Calculated properties

Crystal; Space group; Theory; Remark; Result; experiment
elemental chlorine; Cmce, #64; rev-vdW-DF2; -; volume 25.6 Å³/atom; volume 29.05 Å³/atom (diffraction)
intermetallic HfMnIr; Imma, #74; BLYP; -; magnetic moment 0.00 μB/atom; -
AlAsBi3Ga3; Pmm2, #25; hybrid DFT (HSE06); -; formation energy -0.12 eV/atom; -
BiIn2GaTe6 (bismuth indium gallium telluride); Cm, #8; rev-vdW-DF2; -; computed smallest direct gap 0.453 eV; -
Mn2Cu3Ge; P63/mmc; DFT (PBEsol); not the ground state; volume 12.8 Å³/atom; -
Ge3Ni6SiW2; I4mm, #107; DFT (PBEsol); -; volume 12.3 Å³/atom; -
Zr2MnIr2NiAl2; Fmm2; DFT (PBEsol); -; density of states within about 0.4 eV of the Fermi level 0.559 states/eV per atom; -
intermetallic Rh8Cu; I4/mmm, #139; SevenNet-l3i5 (machine-learned potential); -; lowest optical phonon at the zone centre (negative if imaginary) 110.5 cm⁻¹; -